Within DFT-PBE, InGaAl2O6 in R3 (-2.4% biaxial strain in the (0001) plane) (remark: doubtful) is found to have a hole conductivity effective mass (directional harmonic mean) of 2.703 m0. Within DFT (LDA), YSc2Ga2N5 in Imm2 is found to have a mass density of 5.874 g/cm3, a mean nearest-neighbor separation of 2.153 angstrom, a cell parameter a of 3.120 angstrom, a length of lattice vector b of 4.524 angstrom, a c of 15.55 angstrom and a mean Ga-site bond distance (CN = 6) of 2.203 angstrom. silver aluminium sulfide in P3m1 was studied in PBE0@PBE, where its calculated Eg (direct) equals 3.707 eV. As measured, AgAlS2 (I-42d) has a band gap of 3.13 eV (single crystal, room-temperature gap). Within DFT-PBE, Sr4ZrTi3O12 in Pmmm ((010) plane strained biaxially by +0.5%) is found to have a calculated bandgap energy of 1.98 eV. ScNbO4 in Cmmm (-2.4% biaxial strain in the (010) plane) was studied in DFT-PBE, where its calculated bandgap energy equals 2.19 eV. As measured, unstrained ScNbO4 (monoclinic wolframite-type, P2/c) has a band gap of 4.8 eV (powder, UV-vis diffuse reflectance). PtS2 in P-3m1 was studied in DFT (LDA) (remark: without LO-TO splitting), where its highest Γ-point phonon frequency equals 336 cm^-1. Measurements on PtS2 (P-3m1) find a highest zone-centre phonon of 343 cm⁻¹ (film, Raman). vanadium(III) oxyfluoride in P21 was studied in PBE+U, where its cell parameter a equals 4.717 angstrom, its length of lattice vector b equals 4.725 angstrom, its c equals 9.393 angstrom and its β (conventional cell) equals 90.10 deg. Within PET-OMat-S (machine-learned potential), Pt2CoNi2Al5 in C2/m (+0.8% uniaxial strain parallel to [010]) is found to have a V/N of 13.2 Å³/atom. Within DFT (LDA), Sc2InGaO6 in R3 is found to have an electron band mass of 0.44 m0. Within EAM (force field), W in Im-3m (-4.5% biaxial strain in the (001) plane) is found to have a strain energy of 112.2 meV atom⁻¹ and a mean in-plane normal stress in the tension-positive convention of -24.32 GPa. TaNbRu2 in P4mm was studied in r2SCAN+D3(BJ)-ATM, where its average DOS within approximately ±0.4 eV of the Fermi level equals 0.758 states/eV per atom. Within DFT-PBE, Zr3Ga2 in P4/mbm is found to have an average DOS within approximately ±0.2 eV of the Fermi level of 1.121 states/eV per atom. Within PET-OMAD-S+D3(BJ) (machine-learned potential), Cd2AsI in P3m1 is found to have an E_form of -0.22 eV/atom. Sc3TlC in Pm-3m was studied in DFT-PBE, where its polycrystalline longitudinal sound velocity equals 5.787 km s⁻¹, its S-wave velocity of the polycrystalline material equals 3.641 km s⁻¹ and its θD from elastic constants equals 447.9 K. Within DFT (r2SCAN), NaK3H4 in Pmmm is found to have a calculated Eg (direct) of 3.467 eV. Hf2CN in P4/mmm ((001) in-plane biaxial strain of -2.4%, no out-of-plane cell relaxation) was studied in DFT-PBE, where its lowest Γ-point phonon frequency excluding acoustic modes (imaginary reported as negative) equals 158.3 cm^-1. lanthanum monoxide in Fm-3m (same cell size and shape as CeO) was studied in MS2, where its average DOS within approximately ±0.2 eV of the Fermi level equals 0.419 states/eV per atom and its Fermi velocity averaged over the Fermi surface equals 8.147 10⁵ m/s. Within DFT-PBE, CoPt2PdSi4 in Pm ((100) plane strained biaxially by +1%) is found to have a V/N of 14.5 Å³/atom. B32 LiCd was studied in DFT-PBE, where its V/N equals 19.1 Å³/atom. NiAs-type SnCu in P63/mmc (+1% uniaxial strain along [0001]) was studied in DFT (r2SCAN), where its lowest Γ-point phonon frequency excluding acoustic modes (imaginary reported as negative) equals 107.0 cm^-1. Within DFT-PBEsol, Sn2GeSi7 in Cm (-2% biaxial strain in the (010) plane) (remark: doubtful: the gap is so narrow that the bands may be inverted) is found to have an electron band mass of 0.29 m0. Within MACE-MPA-0 (machine-learned potential), Ni2PdSn in Fm-3m is found to have a lowest Γ-point phonon frequency excluding acoustic modes (imaginary reported as negative) of 130.7 cm^-1. Within HSE06@PBE, ordered AlP0.25As0.75 in P-43m (+2% strain along the [001] axis, no transverse cell relaxation) is found to have a calculated Eg (direct) of 1.966 eV. Within DFT-PBE, Al2NP in P3m1 (same cell size and shape as Ga2NP) is found to have a mean nearest-neighbor separation of 2.083 angstrom and a mean first-shell distance at the Al site of 2.174 angstrom. Within DFT (r2SCAN), LiBiTiSnO6 in R3 (+1.5% uniaxial strain parallel to [11-20]) is found to have a V/N of 12.1 Å³/atom. Within PET-MAD-S 1.6 (machine-learned potential), Pt5TlPb in P4/mmm is found to have a lowest Γ-point phonon frequency excluding acoustic modes (imaginary reported as negative) of 55.13 cm^-1. PtCoCu2 in R3m was studied in SevenNet-l3i5 (machine-learned potential), where its E_form equals 0.03 eV/atom. MnFePt2 in I-4m2 was studied in DFT-PBEsol (remark: not the ground state), where its magnetization M equals 1.82 μ_B/atom. Zr6AlSiC4 in P-6m2 (same cell size and shape as Ti6AlSiC4) was studied in DFT-PBEsol, where its mean nearest-neighbor separation equals 2.227 angstrom and its mean first-shell distance at the Zr site equals 2.168 angstrom. Within DFT-PBE, titanium orthosilicate in C2 ((100) plane strained biaxially by +1.5%) is found to have a hole conductivity effective mass (directional harmonic mean) of 1.583 m0. Within DFT-PBEsol, ordered Zr0.5Ti0.5O2 in Pmma (+1.5% uniaxial strain parallel to [010]) is found to have a V/N of 12.8 Å³/atom. ordered Cd0.5Zn0.5Te in R3m (external pressure of 1 GPa) was studied in DFT-PBE, where its ΔV/V0 equals -2.433 %.